First-principles data

HSE06 run on NaCl-type potassium bromide finished: theoretical smallest direct band-gap energy Eg,dir = 5.68 eV [experimental value: band gap = 7.4 eV]
HSE06+D3 run on Si4CH3Cl (P3) finished: theoretical smallest direct band-gap energy Eg,dir = 2.42 eV, mass density = 1.95 g/cc, formation energy ΔEcp relative to the most competing phases = 68 meV per atom
r2SCAN run on LuGaSeS (R3m) finished: ΔEf = -1.41 eV/atom
r2SCAN run on LiTlO2 (I4_1/amd) (remark: without LO-TO splitting) finished: highest-frequency Γ mode without LO–TO splitting = 455 cm-1
time-dependent LDA run on BaP8 (C2/m) finished: energy loss at the strongest EEL peak by time-dependent density functional theory = 19.5 eV
r2SCAN run on LiTi6Nb3O20 (Cmm2) finished: V/N = 10.8 Å³/atom
r²SCAN+rVV10 run on HgPd2Pt2S5 (C2/c) finished: theoretical smallest direct band-gap energy Eg,dir = 0.84 eV
r2SCAN run on RbAuTe (Pmma) finished: high-frequency dielectric constant ε∞ = 4.79, lowest Γ-point optical vibrational wavenumber = 21 cm-1, highest phonon frequency at Γ with the non-analytical term correction = 198 cm-1
r2SCAN run on YPdZn (Pnma) finished: width of the energy window where the principal components of Re ε differ in sign = 0.00 eV, CIELAB chroma = 7, L* = 79, red–green coordinate a* = 1, b* (yellowness/blueness) = 7, smallest principal value of ħω_p = 2.69 eV
HSE06 run on Ba3Ir(CN)3 (P63/m) finished: theoretical Eg = 1.14 eV
r2SCAN run on Nd2Ti3O9 (C2/m) finished: low-frequency dielectric constant = 69.0
phonons alone in PBEsol, at 300 K run on KAuZn2 (R-3m) finished: electron mean free path λ (300 K) = 10.4 nm
r2SCAN run on RbPt3Al4 (P4/mmm) finished: magnetization M = 0.00 μ_B/atom
r²SCAN+rVV10 run on cerium(IV) silicate (I4_1/amd) finished: ΔEf = -3.39 eV/atom [experimental value: formation enthalpy = -1972 kJ/mol (powder, 298 K, oxide melt solution calorimetry)]
r2SCAN run on LiPdZn2 (Fm-3m) finished: fraction of incident solar radiation absorbed by a flat surface = 17 %, Q_LSP (−ε′/ε″) at 633 nm = 3.85, 633 nm reflectivity = 89 %, luminous transmittance in daylight (10 nm film) = 50 %
r²SCAN+rVV10 run on NbSe2I2 (C2/m) finished: mass density = 5.53 g/cc, cohesion energy = 3.69 eV/atom
r²SCAN, of the electrons alone, at long wavelengths run on NaGaI2 (Cmcm) finished: birefringence Δn = 0.382, refractive index = 2.424
PBEsol run on Rb2NbO3F (Cm) finished: magnetization M = 0.00 μ_B/atom
HSE06 run on TaOI2 (C2/m) finished: theoretical Eg = 1.70 eV
r2SCAN run on Fe2MnGa (P4/mmm) finished: root-mean-square band velocity at EF = 3.13 10⁵ m/s
DD-r²SCANH with spin-orbit coupling run on AgBrF4 (I4/mcm) finished: DD-r2SCANH minimum direct gap minus fundamental gap = 0.00 eV
r2SCAN run on A15 Zr3Sn (Pm-3n) finished: root-mean-square band velocity at EF = 3.36 10⁵ m/s
r²SCAN's bands with HSE06's correction to the gap (with spin-orbit coupling) run on LuCuCd2Se4 (P3m1), temperature: 300, carriers: electrons, doping: 19 finished: theoretical band gap including spin-orbit coupling = 1.54 eV
PBEsol, quasi-harmonic to first order run on La4Pb3 (I-43d) finished: mean linear CTE (300–1000 K, PBEsol) = 10.6 ppm/°C, average linear thermal expansion coefficient at 300 K (PBEsol) = 10.7 ppm/°C, average Grüneisen parameter at 300 K (PBEsol) = 1.24, isochoric thermal pressure coefficient at 300 K calculated with the PBEsol functional = 1.55 MPa/K
r²SCAN+rVV10, from the Fermi surface run on Nb4Pd (Fmmm) finished: average plasma frequency ωp = 6.13 eV
LAK run on NaMg4AlP4 (P-3m1) finished: ΔEf = -0.73 eV/atom
HSE06 run on K2LiOCl (P4/mmm) finished: theoretical smallest direct band-gap energy Eg,dir = 4.02 eV
r2SCAN run on LiMgGe (F-43m) finished: magnetization M = 0.00 μ_B/atom
PBEsol run on ZrB12 (Fm-3m) finished: mass density = 3.67 g/cc, D(EF) = 0.10 per eV per atom [experimental value: density = 3.63 g/cm³ (D2f (UB12 type), X-ray density)]
HSE06 run on Ra3Ba3Sb2N2 (P-6m2) finished: theoretical smallest direct band-gap energy Eg,dir = 1.52 eV
r2SCAN run on Co3SiP5 (Pmn2_1) (remark: the magnetic order is undecided) finished: magnetization M = 0.00 μ_B/atom
r²SCAN+rVV10 run on SbAsO3 (C2/c) finished: V/N = 16.5 Å³/atom [experimental value: SbAsO3 (P21/c): volume = 16.22 Å³/atom (diffraction)]